- Y2CoS2Te2O14 (P-1), Lu substituting for Y, 1 in 4: GGA-PBEsol (remark: doubtful) theoretical largest gap near E_F 1.207 eV
- FrKCl2 (R-3m), Na_K, 1 in 7: GGA-PBEsol theoretical largest gap near E_F 4.417 eV, theoretical energy gap between occupied and unoccupied states 4.417 eV
- Cs2Te3 (Immm): GGA-PBEsol theoretical largest gap near E_F 0.662 eV, theoretical energy gap between occupied and unoccupied states 0.662 eV
- monoclinic WO3 (P21/c), Lu substituting for W (site 2 of 2), 1 in 8: RS-DDH (remark: doubtful) theoretical largest gap near E_F 2.000 eV [measured: undoped WO3 (P21/c): band gap = 2.6 eV]
- Be2Zn3SSe4 (I-4m2), Se_i^0, 50-atom cell: DD-r2SCANH theoretical largest gap near E_F 3.363 eV, theoretical energy gap between occupied and unoccupied states 3.363 eV
- ordered SnS0.5Se0.5 (R3m), Ga_Sn (next to 3 S), 1 in 14: HSE06 theoretical largest gap near E_F 0.365 eV, theoretical energy gap between occupied and unoccupied states 0.000 eV
- tetragonal silver indium selenide, Hg_In, 1 in 10: HSE06 theoretical largest gap near E_F 0.874 eV, theoretical energy gap between occupied and unoccupied states 0.000 eV [measured: undoped AgInSe2 (chalcopyrite, I-42d): band gap = 1.22 eV (300 K, optical absorption)]
- β-platinum dioxide: LDA theoretical largest gap near E_F 0.493 eV, theoretical energy gap between occupied and unoccupied states 0.493 eV [measured: PtO2 (P-3m1): band gap = 1.8 eV (nanostructure, quoted from Jin et al.)]
- indium phosphate (I4_1/amd), Ti_In, 1 in 8: HSE06 (remark: doubtful) theoretical largest gap near E_F 3.071 eV [measured: undoped InPO4 (Cmcm): band gap = 3.8 eV]
- ScAl2N3 (P3m1): GW (G0W0@r2SCAN) theoretical largest gap near E_F 4.495 eV, theoretical energy gap between occupied and unoccupied states 4.495 eV
- orpiment (arsenic trisulfide): optPBE-vdW theoretical largest gap near E_F 1.906 eV, theoretical energy gap between occupied and unoccupied states 1.906 eV [measured: band gap = 2.5 eV (monoclinic)]
- Rb3LaCl6 (R-3), neutral Rb vacancy (site 1 of 2), 30-atom cell: HSE06 theoretical largest gap near E_F 6.276 eV, theoretical energy gap between occupied and unoccupied states 0.146 eV, total magnetization of the cell 1 Bohr magnetons, maximum atom-resolved spin moment 0.120 Bohr magnetons